Simulation summary

| Compound | Symmetry | Functional | Result | experiment |
|---|---|---|---|---|
| CsBe₂BO₃F₂ | R32, #155 | GGA-PBE | density 3.226 g/cm³; mean distance to the nearest neighbour 1.640 Å; lattice constant a 4.493 Å; lattice constant c 21.88 Å; mean distance from the Cs site to its 6 nearest neighbours 3.013 Å | a = 4.457, c = 21.31 Å (293 K, diffraction) |
| tungsten rhenium oxide (WReO₆) | P4/mmm, #123 | PET-MAD-S 1.6 (machine-learned potential) | lowest optical phonon at the zone centre (negative if imaginary) -58.40 cm⁻¹ | - |